HSE12 run on InCu2Sn4 (R-3m, No. 166), (11-20) biaxial strain, ε_∥ = +2%, ε_⊥ = 0 finished: theoretical energy gap = 0.00 eV
DFT (r2SCAN) run on ZrMo2O8 (C2/c, No. 15) finished: theoretical energy gap = 3.32 eV
DFT (r2SCAN) run on Rh3Zn (P4/mmm, No. 123), in the Cu3Zn lattice finished: mean NN distance = 2.531 angstrom, average nearest-neighbor distance at the 12-coordinate Rh site = 2.574 angstrom
DFT (PBEsol) run on FeB-type TiSi (Pnma) finished: electron-phonon coupling strength λ = 0.114, electron MFP at 300 K = 15.98 nm
RPA@r2SCAN run on Ir2CuAl (Fm-3m, No. 225) finished: ΔH_f = -0.37 eV per atom
hybrid DFT (HSE06) run on BiTaO4 (I41/a, No. 88) finished: theoretical lowest direct bandgap = 4.798 eV [measured: BiTaO4 (P-1): band gap = 2.77 eV (powder, UV-visible diffuse reflectance)]
DFT (r2SCAN) run on GaAlB3N5 (R3m, No. 160), under biaxial strain of -0.75% in the (0001) plane finished: mean atomic volume = 7.7 Å^3/atom
EAM (force field) run on Ta4Mo3 (I4/mmm, No. 139) finished: mean atomic volume = 16.9 Å^3/atom
vdW-DF-C09 run on RbY2TlTe4 (P-6m2) finished: hole effective mass (harmonic mean over directions) = 0.487 m_0
DFT (PBEsol) run on AgBS2 (P21, No. 4) finished: bulk modulus K = 45 GPa
MS-B86bl run on L12 AuNi3 finished: electronic density of states near the Fermi level (within about 0.2 eV) = 1.386 states/eV per atom, ⟨v_F⟩ = 2.232 10⁵ m/s, spin polarization ratio near the Fermi energy = -77.43 %, maximum atom-resolved spin moment = 0.716 Bohr magnetons
DFT (PBEsol) run on ScRh2PtB (P4/mmm, No. 123) finished: electronic density of states near the Fermi level (within about 0.2 eV) = 0.054 states/eV per atom, G_VRH = 94.19 GPa, Young's modulus E in the Hill approximation = 247.0 GPa, c11 = 386.9 GPa, c12 = 136.4 GPa, c13 = 119.9 GPa